First-principles data

Q: What does PET-OMat-S (machine-learned potential) give for AlHf2VO8 (space group I-4) ((001) plane strained biaxially by +1.2%)?
A: The atomic volume is 11 Å3/atom.

Task: estimate the r²SCAN result for Si2GeO6 (space group C2).
Answer: calculated minimum direct band gap 5.663 eV

Task: estimate the HSE06 result for Zn7S6Se (space group Imm2).
Answer: calculated bandgap 3.0 eV

Q: What does SCAN give for a 2D form of ordered TlAl0.5Ga0.5SeTe?
A: The electron effective mass m* is 0.18 m_0.

Task: estimate the PBEsol result for ordered Al0.5Ga0.5N (space group P3m1).
Answer: atomic volume 11 Å3/atom

Q: What does r²SCAN give for Pb3GeTe4 (space group P4/mmm)?
A: The unit-cell edge length a is 4.535 Å, the lattice parameter c is 12.84 Å, the calculated density is 7.574 g/cm^3 and the ⟨dNN⟩ is 3.135 Å.

Task: estimate the CHGNet 0.3.0 (machine-learned potential) result for Ge9Si7 (space group Pm) (-2.4% biaxial strain in the (100) plane).
Answer: atomic volume 22 Å3/atom

Q: What does PET-OMAD-S (machine-learned potential) give for Ni3Al4 (space group C2/m) ((100) plane strained biaxially by +1.2%)?
A: The ΔE vs. the undeformed cell is 1.559 meV/atom and the mean in-plane stress σ∥ (positive = tensile) is 1.712 GPa.

Q: What does r²SCAN+D3(BJ)-ATM give for KLaHf2O6 (space group P4/mmm)?
A: The Hill shear modulus is 99.50 GPa, the modulus of elasticity (Hill average) is 252.2 GPa, the C11 is 345.6 GPa, the C12 is 73.87 GPa and the C13 is 103.6 GPa.

Task: estimate the r²SCAN result for ordered Mg2Hf0.5Ti0.5O4 (space group P2221).
Answer: heat of formation -3.3 eV per atom

Task: estimate the PBEsol result for LiAuF6 (space group R-3) (remark: doubtful).
Answer: atomic volume 13 Å3/atom

Q: What does HSE06 give for MoReS4 (space group P-6m2) (external pressure of 1 GPa)?
A: The calculated bandgap is 0.0 eV.

Task: estimate the PBEsol result for ZrGeO4 (space group I-4m2) (at 6 GPa).
Answer: unit-cell edge length a 3.778 Å, lattice parameter c 10.12 Å, calculated density 5.240 g/cm^3 and ⟨dNN⟩ 1.914 Å

Q: What does PBEsol give for Co2HfV2 (space group I4/mmm)?
A: The atomic volume is 14 Å3/atom.

Task: estimate the AM05 result for NbMoCN (space group P3m1) ((0001) plane strained biaxially by -2.4%).
Answer: calculated bandgap 0.0 eV

Q: What does PBE give for FeCo2Ni (space group P4/mmm)?
A: The magnetic moment is 1.6 μB per atom.

Task: estimate the LDA result for MgZn3O4 (space group P3m1) (+1.6% uniaxial strain along [1-100]).
Answer: calculated bandgap 1.2 eV
When Mg0.25Zn0.75O (alloy, wurtzite, P63mc) is measured, the band gap is 3.8 eV (film, 300 K, optical absorption).

Q: What does PET-OMAD-S (machine-learned potential) give for YSc3As4 (space group R-3m)?
A: The heat of formation is -1.5 eV per atom.

Task: estimate the LAK result for ZrN (space group P63/mmc).
Answer: DOS near EF (about ±0.2 eV) 0.299 states/eV per atom and mean Fermi speed 6.271 10⁵ m/s

Task: estimate the PBE+U result for Sr4Er2Co6O13 (space group Fmmm).
Answer: atomic volume 14 Å3/atom

Q: What does GFN1-xTB (tight binding) give for B3 beryllium selenide?
A: The Hill shear modulus is 69.38 GPa, the modulus of elasticity (Hill average) is 164.7 GPa, the C11 is 153.0 GPa, the C12 is 55.19 GPa, the C44 is 87.70 GPa and the VRH Poisson's ratio is 0.187.

Task: estimate the LDA result for In2AlP2Sb (space group I-4m2) ((001) plane strained biaxially by -0.75%) (remark: without LO-TO splitting).
Answer: ω_max(Γ) 395 cm^-1

Q: What does HSE06@PBE give for a sheet of Bi2Se2Te (-1% biaxial strain in its plane)?
A: The calculated minimum direct band gap is 1.792 eV.

Q: What does PBEsol give for Zr3N2O3 (space group Cmcm) (uniaxial strain ∥ [001]: +1%, transverse dimensions constant)?
A: The ΔE vs. the undeformed cell is 1.260 meV/atom and the stress along the uniaxial loading direction (positive for tension) is 3.007 GPa.